Within DFT-LDA, LiHfPtTl (F-43m, no. 216) is found to have a harmonic average of the effective mass of holes over crystal directions of 0.506 m_0.
Within DFT-LDA, Ga3AlN2Sb2 (Cm, no. 8) is found to have a volume per atom of 19 Å3/atom.
Within BEEF-vdW, ZrNi6Si4 (P-6m2, no. 187) (remark: doubtful: the average over energy may be far from the value at the Fermi level itself, and can even change the other way) is found to have an electronic density of states near the Fermi level (within about 0.4 eV) of 0.522 states/eV per atom.
Within GGA-PBEsol, InGa6As5Sb2 (Imm2, no. 44) (under biaxial strain of +2% in the (001) plane, other dimensions fixed) is found to have a strain-induced change in total energy of 8.193 meV/atom and a ⟨σ∥⟩ (tension positive) of 2.505 GPa.
RuW3CN3 (Amm2, no. 38) was studied in HSE, where its electronic density of states near the Fermi level (within about 0.2 eV) equals 0.261 states/eV per atom.
Sr2CN2F2 (P-3m1, no. 164) (+1% strain along the [1-100] axis, no transverse cell relaxation) was studied in optB88-vdW (remark: without LO-TO splitting), where its top zone-centre optical mode equals 2064 cm-1.
KAlSi (P-6m2, no. 187) was studied in r²SCAN, where its density equals 1.838 g/cm³, its mean nearest-neighbour (NN) spacing equals 2.852 Å, its lattice parameter a equals 4.224 Å, its cell parameter along the c axis equals 5.507 Å and its mean distance between the aluminum site and the 3 closest atoms equals 2.439 Å.
Within N12-SX, Ba3Sr3As2PBr3 (Cm, no. 8) ((010) in-plane biaxial strain of +1.2%) is found to have a theoretical lowest direct bandgap of 2.115 eV.
Within PET-MAD-S 1.6 (machine-learned potential), Sn2GeSiO8 (C2/m) is found to have a Voigt–Reuss–Hill shear modulus of 126.4 GPa, a Young's modulus (Voigt–Reuss–Hill average) of 321.9 GPa, a Poisson's ratio (Voigt–Reuss–Hill average) of 0.273, a longitudinal sound speed in the polycrystalline material of 8.030 km s⁻¹, a transverse wave speed cT in a polycrystalline solid of 4.487 km s⁻¹ and a Debye temperature from elastic constants of 684.1 K.
When LiH (Fm-3m) is measured, the volume is 8.45 Å³/atom (diffraction). LiH (Fm-3m) was studied in DFT-LDA, where its volume per atom equals 8 Å3/atom.
Co2PdNi2 (C2/m, no. 12) was studied in SevenNet-0 (machine-learned potential), where its formation energy per atom equals 0.1 eV atom⁻¹.
nickel metasilicate (R-3, no. 148) (in the NiGeO3 lattice) was studied in TASK, where its net magnetic moment μ equals 0.4 μB per atom.
Within HSE, Sr3TiAl2O9 (P-3m1, no. 164) is found to have an electronic density of states near the Fermi level (within about 0.4 eV) of 0.398 states/eV per atom, a Voigt–Reuss–Hill shear modulus of 98.68 GPa, a Young's modulus (Voigt–Reuss–Hill average) of 248.9 GPa, a c11 of 308.4 GPa, a c12 of 111.3 GPa and a c13 of 101.5 GPa.
ZrWMoN2 (Cc, no. 9) was studied in GGA-PBEsol (remark: without LO-TO splitting), where its top zone-centre optical mode equals 618 cm-1.
Within r2SCAN+D3(BJ), Ti2SSeTe2 (Pm, no. 6) (remark: without LO-TO splitting) is found to have a top zone-centre optical mode of 344 cm-1.
LaNi4Si (Cmmm) was studied in HSE, where its electronic density of states near the Fermi level (within about 0.4 eV) equals 0.405 states/eV per atom.
Within r²SCAN, Ru4RhAg (P-6m2, no. 187) is found to have a volume per atom of 14 Å3/atom.
CsScBiH (P3m1) was studied in PET-MAD-S 1.6 (machine-learned potential), where its c44 equals 11.16 GPa, its Poisson's ratio (Voigt–Reuss–Hill average) equals 0.264, its longitudinal sound speed in the polycrystalline material equals 2.798 km s⁻¹, its transverse wave speed cT in a polycrystalline solid equals 1.584 km s⁻¹ and its Debye temperature from elastic constants equals 161.3 K.
Sr2PtO4 (Cmmm, no. 65) was studied in GGA-PBEsol, where its transverse wave speed cT in a polycrystalline solid equals 2.662 km s⁻¹ and its Debye temperature from elastic constants equals 347.7 K.
Within r²SCAN, CsRbAu2Te2Se4 (C2) (remark: without LO-TO splitting) is found to have a top zone-centre optical mode of 231 cm-1.
Rb3AlH6 (Fm-3m, no. 225) was studied in HSE, where its theoretical E_gap equals 3.8 eV.
Within PET-OMat-S (machine-learned potential), Ta2WVC2 (Pm, no. 6) (remark: without LO-TO splitting) is found to have a top zone-centre optical mode of 720 cm-1.
Within PET-OMat-S (machine-learned potential), LaAg2HgSi (I4mm, no. 107) is found to have a K0 of 70 GPa.
K4Na2PAs (P-6m2, no. 187) was studied in HISS, where its theoretical lowest direct bandgap equals 1.112 eV, its harmonic average of the effective mass of holes over crystal directions equals 0.816 m_0, its Voigt–Reuss–Hill shear modulus equals 11.98 GPa, its Young's modulus (Voigt–Reuss–Hill average) equals 29.54 GPa, its c11 equals 38.64 GPa and its c12 equals 12.27 GPa.